{"compound": "Cl3 Fr1", "space_group": "Pnma", "method": "r2SCAN+rVV10", "volume [Å³ per atom]": 34}
{"compound": "tau-boride Tm2Ni21B6", "experiment": "volume 10.36 Å³/atom (diffraction)", "method": "r2SCAN", "volume [Å³ per atom]": 10}